DFT results

| Crystal | Space group | System | Method | Remark | Volume per atom [A^3/atom] | experiment |
|---|---|---|---|---|---|---|
| Ti3V2N4 | No. 12 | - | GFN1-xTB (tight binding) | - | 9.0 | - |
| Al7PAs4Sb2 | No. 160 | - | r²SCAN+D3(BJ)-ATM | - | 24.0 | - |
| Ni5SnAs2 | No. 71 | - | HSE12s | - | 13.3 | - |
| Nb4Ru4CN3 | I4mm | - | PET-MAD-S 1.6 (machine-learned potential) | - | 12.1 | - |
| Sc2AuGa3 | No. 156 | - | PBEsol | - | 18.0 | - |
| Ga4Al3N7 | No. 160 | - | PBEsol | - | 8.9 | - |
| La2Ni3MnSi4 | No. 115 | - | PBEsol | - | 15.9 | - |
| C16H20S2 | P-1 | at 2 GPa | r²SCAN+D3(BJ)-ATM | - | 8.2 | - |
| ordered Hg0.5Cd0.5S0.5Te0.25Se0.25 | No. 123 | - | PET-MAD-S 1.6 (machine-learned potential) | - | 23.5 | - |
| K2ZrTaO6 | No. 225 | biaxial ε_∥ = +2.25%, (001) plane | r2SCAN | - | 14.2 | - |
| C6H6BIO2 | No. 2 | P = 1 GPa | HSE06+D3 | - | 11.1 | C6H6BIO2 (P-1) at ambient pressure: volume 12.37 Å³/atom (193 K, diffraction) |
| AuSbSe | C2/m | - | BEEF-vdW | - | 27.9 | - |
| C8H6BrN3O2 | No. 2 | P = 4 GPa | rVV10 | - | 9.1 | C8H6BrN3O2 (P-1) at ambient pressure: volume 11.27 Å³/atom (298 K, diffraction) |
| ordered Nb0.8Ta0.2C | No. 87 | - | r2SCAN | - | 11.2 | - |
| Mo4V | No. 87 | - | PBEsol | - | 14.8 | - |
| ordered TiV2Mo0.5W0.5Si2 | No. 8 | - | MACE-MPA-0 (machine-learned potential) | - | 13.8 | - |
| AgScPt2Ga2 | No. 164 | - | PET-MAD-S 1.6 (machine-learned potential) | - | 16.3 | - |
| Ti3Te | No. 223 | uniaxial strain ∥ [001]: +2% | PET-MAD-S 1.6 (machine-learned potential) | - | 17.4 | - |
| CsZnInCl6 | P312 | - | PBEsol+D3 | - | 30.4 | - |
| ZrRuCoGa | P-42m | - | MACE-MPA-0 (machine-learned potential) | - | 14.8 | - |
| ordered FrNiBr1.5Cl1.5 | No. 166 | - | r2SCAN | - | 27.2 | - |
| CaCu5-type LaNi5 | - | - | r2SCAN | - | 14.0 | volume 14.42 Å³/atom (diffraction) |
| VPt2SSe5 | P3m1 | - | r²SCAN+D3(BJ) | - | 20.4 | - |
| SiSe2 | No. 72 | uniaxial strain ∥ [100]: +1.5% | r²SCAN+D3(BJ) | doubtful: it relaxed to a cell whose proportions differ from the given one's by over 8% | 28.1 | unstrained SiSe2 (Ibam): volume 28.28 Å³/atom (diffraction) |